{"formula": "cubic Rh3NdC", "sg": "Pm-3m, #221", "case": "(001) in-plane biaxial strain of -1.5%", "xc": "revPBE", "E_strained − E_unstrained [meV per atom]": 5.764, "half-trace of the in-plane stress tensor (compression negative) [GPa]": -4.097}
{"formula": "HfTi3Se5O3", "sg": "Pmm2", "xc": "PBEsol", "volume [Å^3/atom]": 18.7}
{"formula": "tetragonal HfGeO4", "sg": "P-4m2, #115", "case": "in the unit cell of HfSnO4", "xc": "PBEsol", "mean nearest-neighbour (NN) spacing [Å]": 1.987, "average distance from the Ge site to its 4 nearest neighbors [Å]": 1.972}
{"formula": "orthorhombic GaIn2Te2Se", "sg": "Immm, #71", "case": "under 3 GPa pressure", "xc": "r²SCAN", "DOS near E_F (about ±0.2 eV) [states/eV per atom]": 0.327}
{"formula": "tetragonal Ag3Pd3Mn2", "sg": "I4mm, #107", "case": "-1.5% axial strain in the [001] direction", "xc": "PBE", "unit-cell parameter a [Å]": 4.021, "c-axis length [Å]": 15.86, "ρ [g cm⁻³]": 9.748, "mean nearest-neighbour (NN) spacing [Å]": 2.767, "shortest center-to-vertex distance in the Mn coordination polyhedron [Å]": 2.712, "maximum first-shell bond length around manganese [Å]": 2.958}
{"formula": "cubic WNiBa2O6", "sg": "Fm-3m, #225", "xc": "PBEsol", "E_f [eV atom⁻¹]": -2.41}
{"formula": "Mg4SnGeSi2N8", "sg": "P1", "xc": "PBEsol", "effective mass of electrons [m_0]": 0.29}
{"formula": "orthorhombic Mn2Sr2O5", "sg": "Pbam, #55", "case": "(010) in-plane biaxial strain of +1.5%", "xc": "PBE+U", "remark": "not the ground state", "largest atomic spin magnetic moment [μ_B]": 3.823, "expt.": "Mn2Sr2O5 (Pbam): ordered moment 3.44 μB (for Mn, at 20 K, by neutron diffraction, on a powder)"}